Ga1 In2 O6 Sc1 (No. 146) was studied in HSE06, where its computed VBM–CBM gap equals 4.1 eV. calcite-type ScBO3 (R-3c) (+3.6% biaxial strain in the (0001) plane, other dimensions held) was studied in PBE, where its computed VBM–CBM gap equals 3.8 eV. ordered Sn0.125Ge0.125Si0.75O2 (No. 5) (+2% biaxial strain in the (010) plane) was studied in HSE06@PBE, where its computed VBM–CBM gap equals 5.8 eV. Cu3AsSe4 (I-42m) (-0.75% uniaxial strain along [001]) was studied in PBEsol, where its computed VBM–CBM gap equals 0.0 eV. In the lab, unstrained Cu3AsSe4 (I-42m) shows a band gap of 0.88 eV (298 K). Au1 C2 Co1 (No. 38) was studied in PBE, where its computed VBM–CBM gap equals 0.0 eV. InVO4 (I41/a) was studied in PBE0, where its computed VBM–CBM gap equals 3.9 eV. Within PBEsol, ordered ZrS1.5Te0.5 (No. 166) is found to have a computed VBM–CBM gap of 0.0 eV. Within HSE06@PBE, Al2SeS (R3m) is found to have a computed VBM–CBM gap of 2.0 eV. Se2 Sn1 (No. 227) was studied in HSE06@PBE, where its computed VBM–CBM gap equals 1.0 eV. As measured, Se2 Sn1 (P-3m1) has a band gap of 1.05 eV (approximate value). Within PW91, CdSnSb2 (P3m1) (+1% uniaxial strain along [0001]) is found to have a computed VBM–CBM gap of 0.0 eV. VTaSe4 (Cmmm) (+1.5% uniaxial strain along [001]) was studied in PBE, where its computed VBM–CBM gap equals 0.0 eV. Within rVV10, hexagonal GeSb4Te7 (P-3m1) is found to have a computed VBM–CBM gap of 0.2 eV. In the lab, GeSb4Te7 (amorphous) shows an optical gap of 0.5 eV (film, optical transmission). Within vdW-DF, ordered AlP0.5As0.5 (No. 8) is found to have a computed VBM–CBM gap of 1.7 eV. zinc-blende GaN (No. 216) was studied in HSE06@PBE, where its computed VBM–CBM gap equals 2.7 eV. Experiment gives it a band gap of 3.23 eV (zincblende, direct, modulated photoreflectance). SiO2 (P3221) (at 9 GPa) was studied in PBE+D3(BJ), where its computed VBM–CBM gap equals 6.3 eV. As measured, SiO2 (quartz, P3121) at ambient pressure has a band gap of 9.0 eV (approximate). Within WC, Hf1 N1 Si1 Ti1 (No. 160) is found to have a computed VBM–CBM gap of 0.0 eV. Within HSEsol, ordered Sc0.75Al0.25N (No. 139) is found to have a computed VBM–CBM gap of 1.4 eV. Within PBEsol, Ge2STe (Cm) (-4.5% uniaxial strain along [010]) is found to have a computed VBM–CBM gap of 0.0 eV. Within SCAN, ordered Ba0.5Sr0.5HfO3 (No. 123) (+0.5% uniaxial strain along [001]) is found to have a computed VBM–CBM gap of 4.2 eV. SnSi2Ge3 (P3m1) (at 1 GPa) was studied in LDA (VWN), where its computed VBM–CBM gap equals 0.0 eV. Ag1 In1 (No. 156) (+1.6% uniaxial strain along [0001], other dimensions held) was studied in SCAN, where its computed VBM–CBM gap equals 0.0 eV. ordered GaSe0.75S0.25 (No. 156) was studied in rev-vdW-DF2, where its computed VBM–CBM gap equals 0.7 eV. Within LDA, Hf1 O8 Sn3 (No. 6) (+1.6% uniaxial strain along [100]) is found to have a computed VBM–CBM gap of 2.1 eV. CdI2-type MgCl2 (+1% biaxial strain in the (0001) plane) was studied in HSE06@PBE, where its computed VBM–CBM gap equals 6.8 eV. Measurements on unstrained MgCl2 (R-3m) find a band gap of 9.2 eV. Within LDA, layered Li2MnO3 (+1.6% uniaxial strain along [010], other dimensions held) is found to have a computed VBM–CBM gap of 1.5 eV. In the lab, unstrained Li2MnO3 (C2/m) shows a band gap of 2.17 eV (powder, diffuse reflectance). Within PBEsol, ordered ZrSi0.5Ge0.5O4 (No. 82) is found to have a computed VBM–CBM gap of 4.1 eV. S1 Sn1 Te1 (No. 156) (+1% uniaxial strain along [0001]) was studied in PBE+D3(BJ), where its computed VBM–CBM gap equals 0.0 eV. Within LAK, AuSn4 (Ccce) (on the lattice of IrSn4) is found to have a computed VBM–CBM gap of 0.0 eV. sphalerite-type CdTe (+1% uniaxial strain along [111], other dimensions held) was studied in HSE06, where its computed VBM–CBM gap equals 1.4 eV. Measurements on unstrained CdTe (zincblende, F-43m) find a band gap of 1.56 eV (300 K). LaScO3 (P3m1) was studied in SCAN, where its computed VBM–CBM gap equals 4.0 eV. In the lab, LaScO3 (Pnma) shows a band gap of 6.0 eV (onset of optical conductivity). Within HSE06@PBE, ordered Mg0.5Zn0.5Te (No. 115) is found to have a computed VBM–CBM gap of 2.2 eV. Within GW (G0W0@PBE), ScGaN2 (P-4m2) is found to have a computed VBM–CBM gap of 3.0 eV.